{"compound": "tantalum sulfide Ta₂S", "space_group": "Pbcm", "method": "DFT (LDA)", "formation energy per atom [eV/atom]": -0.70}
{"compound": "Ni3(AsO4)2", "space_group": "Cmce", "measured": "Ni3(AsO4)2 (phase not stated): formation enthalpy = -1849.3 kJ/mol, or -1.4744 eV/atom (298.15 K)", "method": "r2SCAN+U", "formation energy per atom [eV/atom]": -1.42}
{"compound": "C40 VSi2", "space_group": "P6422", "measured": "formation enthalpy = -112 kJ/mol (give or take 0.021, by high-temperature calorimetry)", "method": "r2SCAN+rVV10", "formation energy per atom [eV/atom]": -0.49}
{"compound": "silver mercury tin selenide Ag₂HgSnSe₄", "space_group": "Pmn2₁", "method": "DFT (PBEsol)", "formation energy per atom [eV/atom]": -0.20}
{"compound": "intermetallic V₄W₃Al", "space_group": "Im3̄m", "method": "DFT (r2SCAN)", "formation energy per atom [eV/atom]": -0.16}
{"compound": "hafnium tantalum nitride HfTaN₂", "space_group": "Pbcm", "method": "DFT (r2SCAN)", "formation energy per atom [eV/atom]": -1.54}
{"compound": "MoAlB MAB phase", "measured": "formation enthalpy = -132 kJ/mol, or -0.456 eV/atom (layered orthorhombic MoAlB, ceramic, 298 K, thermal analysis and calorimetry with literature data for MoB and Al)", "method": "DFT (r2SCAN)", "formation energy per atom [eV/atom]": -0.48}
{"compound": "zirconium iridium arsenide ZrIrAs", "space_group": "Pnma", "method": "DFT (r2SCAN)", "formation energy per atom [eV/atom]": -0.99}